Computed values

LDA run on GaIn4ScN6 [No. 143], Pb_In (site 1 of 2), 1-in-12 replacement finished: calculated widest gap near the Fermi level = 0.661 eV, calculated gap between filled and empty levels = 0.000 eV
HSE06 run on GaIn6ScN8 [No. 6], neutral In_i, 32 atoms/cell finished: calculated widest gap near the Fermi level = 0.358 eV, calculated gap between filled and empty levels = 0.000 eV
TASK run on Pb6SSe4Te [No. 1], neutral Li_i, 36 atoms/cell finished: calculated widest gap near the Fermi level = 1.153 eV, calculated gap between filled and empty levels = 0.000 eV
PBEsol run on BaLa2S4 [I-42d], Rb substituting for Ba, 1 in 4 (remark: doubtful: the moment doesn't fit the electron count, so bands are partly filled on this k-mesh) finished: calculated widest gap near the Fermi level = 1.937 eV, calculated gap between filled and empty levels = 0.000 eV
vdW-DF3-opt2 run on monoclinic La2SiO5, Sc_La (8-fold site), 1-in-8 replacement finished: calculated widest gap near the Fermi level = 4.124 eV, calculated gap between filled and empty levels = 4.124 eV; vs experiment: La2SiO5 (P21/c): optical gap = 4.94 eV (undoped, indirect-allowed Tauc plot, diffuse reflectance)
r2SCAN run on GeO2 [Ima2] finished: calculated widest gap near the Fermi level = 4.443 eV, calculated gap between filled and empty levels = 4.443 eV; vs experiment: GeO2 (rutile, P42/mnm): band gap = 4.68 eV
HSE06 run on SnIn2CdAs4 [No. 121], Ga_Sn, 1-in-4 replacement finished: calculated widest gap near the Fermi level = 0.382 eV, calculated gap between filled and empty levels = 0.000 eV
HSE06 run on α-Ga4GeO8 [C2/m], Se substituting for O (next to 1 Ga and 2 Ge), 1 in 24 finished: calculated widest gap near the Fermi level = 3.403 eV, calculated gap between filled and empty levels = 3.403 eV
r2SCAN run on Rb4MoS4 [P-43m], neutral S vacancy, 36-atom cell finished: calculated widest gap near the Fermi level = 0.583 eV, calculated gap between filled and empty levels = 0.583 eV
HISS run on tetragonal NbLaO4, Ta_Nb, 1-in-8 replacement finished: calculated widest gap near the Fermi level = 6.756 eV, calculated gap between filled and empty levels = 6.756 eV; vs experiment: NbLaO4 (C2/c): optical gap = 4.35 eV (from a fit that allows for excitons, at an unstated temperature, by diffuse reflectance, on a powder)
DD-RSH-CAM run on ordered CdS0.5Se0.5 [No. 25] finished: calculated widest gap near the Fermi level = 1.812 eV, calculated gap between filled and empty levels = 1.812 eV
HSE06+D3(BJ) run on InAlS3 [C2/m], neutral Al interstitial, 30-atom cell (remark: doubtful) finished: calculated widest gap near the Fermi level = 0.859 eV
CAM-B3LYP run on Zn4Mg4S7Se [No. 6], neutral Vac_Zn (site 3 of 4), 32 atoms/cell (remark: doubtful) finished: calculated widest gap near the Fermi level = 3.176 eV
HSE06 run on P, As_P in a sheet, 1-in-48 replacement finished: calculated widest gap near the Fermi level = 1.582 eV, calculated gap between filled and empty levels = 1.582 eV
HSE06 run on LiH3N3C3O3Cl [No. 160] finished: calculated widest gap near the Fermi level = 6.406 eV, calculated gap between filled and empty levels = 6.406 eV
AM05 run on Ga3N2P [No. 44], Si_P, 1-in-5 replacement finished: calculated widest gap near the Fermi level = 1.048 eV, calculated gap between filled and empty levels = 0.000 eV
r2SCAN+D3(BJ) run on TiSnS2Se2 [P3m1] finished: calculated widest gap near the Fermi level = 0.336 eV, calculated gap between filled and empty levels = 0.336 eV
HSE06 run on Hg3Cd4S6Se [No. 160] (remark: doubtful) finished: calculated widest gap near the Fermi level = 0.657 eV
HSE06 run on AlB3N4 [R3m], As substituting for N (site 2 of 4), 6.25% As finished: calculated widest gap near the Fermi level = 2.731 eV, calculated gap between filled and empty levels = 2.731 eV
HISS run on Cu2BaO2 [No. 141], Au_Cu, 1-in-12 replacement finished: calculated widest gap near the Fermi level = 3.090 eV, calculated gap between filled and empty levels = 3.090 eV
MS-B86bl run on ScMgNO [No. 123] finished: calculated widest gap near the Fermi level = 1.224 eV, calculated gap between filled and empty levels = 1.224 eV
r2SCAN run on NiNaAsO4 [No. 2], neutral O_i, 42 atoms/cell finished: calculated widest gap near the Fermi level = 2.268 eV, calculated gap between filled and empty levels = 2.268 eV
HSE06 run on Cd4Se3Te [Amm2], neutral Se vacancy (site 2 of 2), 32-atom cell finished: calculated widest gap near the Fermi level = 1.671 eV, calculated gap between filled and empty levels = 1.671 eV
HSE06 run on BiSeBr, Sb_Se in a sheet, 1-in-12 replacement (remark: doubtful: differences from other cells or methods may come from unequal k-meshes, smearings or other settings) finished: calculated widest gap near the Fermi level = 1.585 eV, calculated gap between filled and empty levels = 0.347 eV